First-principles data

Within r2SCAN meta-GGA, the Ta2Nb2CN3 (11-20) surface [P3m1] (6.0-Å-thick slab) (remark: doubtful: it includes the strain energy of another functional's geometry) is found to have a γ_surf of 3.04 J/m2.
H2MnO2 [C2/m] was studied in rSCAN, where its calculated widest band gap in the vicinity of the Fermi level equals 1.627 eV and its calculated ε(lowest unoccupied) − ε(highest occupied) equals 1.627 eV.
Within optB88-vdW, the NbRu2Al (110) surface [Fm-3m] (4.3-Å-thick slab) is found to have a DOS within ~0.2 eV of E_F of 0.858 states/eV per atom.
The P_Si defect (site 7 of 11) in SnSi11 [P3m1] (1-in-44 replacement) was studied in LAK (remark: doubtful: it includes the strain energy of another functional's geometry), where its ΔE_sub equals 0.57 eV.
A sheet of BiSbSe2Te [R3m] (2 layers) was studied in SCAN, where its CBM depth below vacuum equals 4.83 eV.
Within DFT (PBE), the CoAuC2Se2 (010) surface [Pc] (5.6-Å-thick slab) is found to have a nearest-neighbor distance averaged over all atoms of 1.940 Å, a film thickness (nucleus to nucleus) of 3.883 Å and a shortest interatomic distance of 1.902 Å.
Within HSE06 hybrid DFT, a nanosheet of GeSSe [P3m1] (1-layer-thick film) is found to have a calculated E_gap of 0.76 eV.
The Fe_Mo defect in Ti3MoSi4 [Pmmm] (ε_biaxial = -1.5%, strain plane (010) in the ordered-cell basis, doping level 1/4) was studied in r2SCAN meta-GGA, where its ΔE_sub equals 0.50 eV.
Within PET-OMat-S (machine-learned potential), Y2Pt2BiSb [R3m] is found to have a lowest optical phonon frequency at Γ (imaginary shown as negative) of 61.43 cm^-1.
A nanosheet of HfSnS3Se [Cm] (number of layers: 2) was studied in PBE+D3(BJ), where its cleaving energy equals 0.36 J/m2.
CdMg3SeS3 [Pmm2] was studied in DFT (PBEsol), where its density equals 3.134 g/cm³, its nearest-neighbor distance averaged over all atoms equals 2.473 Å, its unit-cell parameter a equals 4.079 Å, its cell length b equals 8.164 Å, its unit-cell edge length c equals 5.734 Å and its mean interatomic distance between sulfur and its 4 nearest neighbouring atoms equals 2.466 Å.
Within PBE+D3, a neutral Si vacancy in LuSi2 [P6/mmm] (36-atom cell) is found to have a DOS within ~0.4 eV of E_F of 0.448 states/eV per atom.
Within HSE06 hybrid DFT, the Al2B2As3Sb (010) surface [Cm] (9.3-Å-thick slab) is found to have an IP of 5.26 eV.
Within HSE06@PBE, the (010) surface of PbSO3 [P21/m] (8.0 Å film) is found to have a CBM depth below vacuum of 3.13 eV.
Within DFT (PBEsol), a sheet of Ge4Se3S is found to have a CBM depth below vacuum of 3.43 eV.
Within DFT (PBE), PtSn4 [Ccce] is found to have a mean atomic volume of 24.8 Å^3/atom. Experimentally, it has a volume of 23.39 Å³/atom (diffraction).